Computed values

Q: What does DFT-r2SCAN give for Ag$_3$BiS$_2$Te$_2$ (C2)?
A: The atomic volume is 29.1 Å³ per atom.

Q: What does DFT-PBEsol give for SrPbN$_2$ (I$\bar{4}$2d)?
A: The atomic volume is 18.1 Å³ per atom.

Task: estimate the rigid-ion Morse (force field) result for Sr$_3$NiO$_4$ (R$\bar{3}$c).
Answer: atomic volume 16.1 Å³ per atom

Task: estimate the MACE-MPA-0 (machine-learned potential) result for PbMgSnS$_3$ (Imm2).
Answer: atomic volume 23.6 Å³ per atom

Q: What does SevenNet-l3i5 (machine-learned potential) give for Ta$_2$NbCN$_2$ (Cm)?
A: The atomic volume is 11.3 Å³ per atom.

Task: estimate the HSE06+D3(BJ) result for 1T-TaS$_2$ (+2.4% biaxial strain in the (0001) plane).
Answer: atomic volume 18.7 Å³ per atom
As measured, unstrained TaS2 (Fmm2) has a volume of 35.06 Å³/atom (diffraction).

Q: What does PET-OMAD-S+D3(BJ) (machine-learned potential) give for ZrTiSnS$_6$ (P3m1) (-1% uniaxial strain along [11-20])?
A: The atomic volume is 19.4 Å³ per atom.

Q: What does DFT-PBEsol give for C15 HfNi$_2$ (Fd$\bar{3}$m)?
A: The atomic volume is 13.3 Å³ per atom.
Experimentally, HfNi2 (Fd-3m) has a volume of 13.72 Å³/atom (diffraction).

Q: What does HSEsol give for In$_3$Al$_2$P$_2$Sb$_3$ (R3m)?
A: The atomic volume is 28.0 Å³ per atom.

Q: What does SevenNet-l3i5 (machine-learned potential) give for LiTaO3 (Cmmm)?
A: The atomic volume is 13.1 Å³ per atom.
Measurements on LiTaO3 (R3c) find a volume of 10.56 Å³/atom (diffraction).

Q: What does PET-OMat-S+D3(BJ) (machine-learned potential) give for Mg7HgO8 (R-3m)?
A: The atomic volume is 10.0 Å³ per atom.

Q: What does DFT-PBEsol give for InGa$_3$AlAs$_2$Sb$_3$ (Cm)?
A: The atomic volume is 27.2 Å³ per atom.

Q: What does DFT-PBEsol give for Ti$_2$Pd$_2$Ni$_2$InAl (P$\bar{4}$m2)?
A: The atomic volume is 14.3 Å³ per atom.

Task: estimate the BEEF-vdW result for V2Pd3 (I4/mmm).
Answer: atomic volume 14.6 Å³ per atom

Task: estimate the DFT-HSE06 result for ZrSn$_3$S$_5$Se$_3$ (R3m).
Answer: atomic volume 25.0 Å³ per atom

Task: estimate the PET-OMAD-S+D3(BJ) (machine-learned potential) result for TeSeO$_6$ (R$\bar{3}$) (+2.4% uniaxial strain along [0001]).
Answer: atomic volume 10.7 Å³ per atom

Q: What does DFT-HSE06 give for Ta2NbRu6Pt3 (C2/m) (at 6 GPa)?
A: The atomic volume is 14.3 Å³ per atom.

Task: estimate the DFT-PBEsol result for Au$_2$SnInSb (P3m1).
Answer: atomic volume 23.9 Å³ per atom

Task: estimate the r²SCAN+rVV10 result for NiSe$_2$ (P$\bar{3}$m1) (-2.4% biaxial strain in the (0001) plane).
Answer: atomic volume 17.8 Å³ per atom
When unstrained NiSe2 (Pa-3) is measured, the volume is 17.67 Å³/atom (diffraction).

Q: What does DFT-HSE06 give for BaLuPd$_2$P$_2$ (P$\bar{3}$m1)?
A: The atomic volume is 21.0 Å³ per atom.

Q: What does DFT-PBEsol give for ScTaN$_2$O (Fmm2)?
A: The atomic volume is 12.4 Å³ per atom.

Task: estimate the optB88-vdW result for YInCu (I4mm).
Answer: atomic volume 21.4 Å³ per atom

Task: estimate the DFT (LDA) result for CsAlBiH (P3m1).
Answer: atomic volume 28.0 Å³ per atom

Task: estimate the AM05 result for Ir$_2$Si (Fm$\bar{3}$m).
Answer: atomic volume 14.6 Å³ per atom